DFT results

At the DFT-LDA level, Ca3SiO (Pm-3m) shows an atomic volume of 19.4 A^3/atom. Experimentally, Ca3SiO (Pnma) has a volume of 20.98 Å³/atom (diffraction).
According to PET-OMAD-S (machine-learned potential), Hf2Nb2CN3 (Pmmm) has a lowest zone-center optical phonon frequency (negative if imaginary) of 98.92 cm-1.
At the DFT (PBEsol) level, TlSe-type KInS2 shows a static k value of 9.3.
According to TM, IrPdSi2 (Pmc21) has an atomic volume of 14.3 A^3/atom.
According to DFT (PBEsol), ordered Mg1.75Zn0.25Sn (P-43m, No. 215) has a lowest zone-center optical phonon frequency (negative if imaginary) of 43.32 cm-1.
At the DFT (PBEsol) level, ordered In0.4Al0.6As0.4Sb0.6 (R3m, No. 160) shows a formation energy of -0.15 eV per atom.
At the PET-OMat-S (machine-learned potential) level, WV2C2Si (P6_3/mmc, No. 194) shows an atomic volume of 11.2 A^3/atom.
According to hybrid DFT (HSE06), rhombohedral Al4C3 (R-3m) (-2% biaxial strain in the (10-10) plane) has a calculated band gap of 1.95 eV. Experiment gives unstrained Al4C3 (R-3m) a band gap of 2.3 eV (single crystal, optical absorption).
According to SCAN+rVV10, ordered Cd0.5Zn0.5S0.625Se0.375 (P3m1, No. 156) has a m_e* of 0.14 m0.
According to PET-OMat-S (machine-learned potential), ThSi2-type YSi2 (I4_1/amd, No. 141) ((001)-plane biaxial strain: +1.5%) has a lowest zone-center optical phonon frequency (negative if imaginary) of 99.74 cm-1.
At the DFT (PBEsol) level, ordered Mg0.4Cd0.2Zn0.4Te (I-4m2, No. 119) shows a bulk modulus K of 42 GPa.
According to HSE06+D3(BJ), CdI2-type SiS2 (P-3m1, No. 164) (remark: doubtful: it includes the strain energy of another functional's geometry) has an energy difference ΔE with respect to the I-42d phase of 43.15 meV/atom.
According to DFT (PBEsol), Pb4CdSTe4 (R-3m, No. 166) (6 GPa) (remark: without LO-TO splitting) has a top zone-centre optical mode of 210 cm-1.
At the HISS level, Fr2MoOBr5 (I4mm, No. 107) shows a lowest zone-center optical phonon frequency (negative if imaginary) of 15.79 cm-1.
According to DFT (r2SCAN), YPt3B (P4mm) has a crystallographic density D_x of 14.38 g/cm3, an average nearest-neighbor distance of 2.279 angstrom, a cell parameter a of 3.957 angstrom, a cell parameter along the c axis of 5.051 angstrom and a mean distance d_avg of the 16 nearest atoms from the Y site of 3.107 angstrom.
According to hybrid DFT (HSE06), CdGaBiTe (R3m, No. 160) (cell parameters taken from CdAlBiTe) has a calculated band gap of 0.00 eV.
At the CHGNet 0.3.0 (machine-learned potential) level, Ca2Co3Au (R-3m, No. 166) ((10-10)-plane biaxial strain: +1%) shows a strain energy E_s of 1.389 meV/atom and an average in-plane stress (σ_xx + σ_yy)/2 (tensile > 0) of 1.228 GPa.
At the hybrid DFT (HSE06) level, BaSr3Li3AgAs4 (Cm) shows a calculated band gap of 1.40 eV.
At the DFT (r2SCAN) level, Cs2KAg3C6 (C2/m, No. 12) shows a static k value of 6.7.
At the r2SCAN+SOC level, La3CuGe3 (Imm2, No. 44) ((001) in-plane biaxial strain of -3%, no out-of-plane cell relaxation) shows a calculated band gap of 0.00 eV.
According to MACE-MPA-0 (machine-learned potential), PtAl6Si2 (P-62m, No. 189) has an atomic volume of 16.3 A^3/atom.
According to r2SCAN+SOC, VTaCSe2 (P3m1, No. 156) ((11-20) in-plane biaxial strain of +1.5%, no out-of-plane cell relaxation) has a density of states within about 0.2 eV of the Fermi energy of 0.231 states/eV per atom.
At the r2SCAN+SOC level, NbPt3 (Pm-3m, No. 221) ((001)-plane biaxial strain: -0.5%) shows an atomic volume of 15.6 A^3/atom. In experiments on unstrained NbPt3 (P21/m), the volume is 15.35 Å³/atom (diffraction).
At the DFT (r2SCAN) level, CsNaPH (P3m1, No. 156) (3 GPa) shows a calculated lowest direct bandgap of 2.084 eV.
At the DFT (r2SCAN) level, KRbCdZn2Se4 (Cm, No. 8) shows a lowest zone-center optical phonon frequency (negative if imaginary) of 34.63 cm-1, a ⟨ε_∞⟩ of 5.055 and a long-wavelength refractive index n_∞ averaged over polarisation directions of 2.248.
According to PET-MAD-S 1.6 (machine-learned potential), ordered Hf0.5Zr0.5MoN2 (P2/m, No. 10) has a formation energy of -1.07 eV per atom.
According to SCAN+rVV10, BaAuAgGe2 (I-4m2, No. 119) has a density of states within about 0.2 eV of the Fermi energy of 0.341 states/eV per atom.
According to DFT-LDA, La2C (P4/mmm) has an atomic volume of 25.0 A^3/atom.
According to r2SCAN+D3(BJ)-ATM, ordered Rh5Zn0.5Cd0.5 (I4/mmm, No. 139) has a formation energy of -0.03 eV per atom.
According to DFT-LDA, Cs2SnCl4Br2 (C2/m, No. 12) (remark: doubtful) has a hole effective mass (harmonic mean over directions) of 2.182 m0.
At the evGW0@PBEsol level, hexagonal MoTe2 (sheared by +4.5% between the [1-100] and [0001] axes) shows a calculated band gap of 0.98 eV. As measured, unstrained MoTe2 (2H, P63/mmc) has a band gap of 1.0 eV (bulk, indirect).
According to DFT (PBEsol), CsAgTe (P63/mmc) has a hole effective mass (harmonic mean over directions) of 0.128 m0, a Voigt–Reuss–Hill shear modulus of 15.07 GPa, a Young's modulus (Voigt–Reuss–Hill average) of 38.10 GPa, an elastic modulus C11 of 64.96 GPa and an elastic modulus C12 of 29.68 GPa.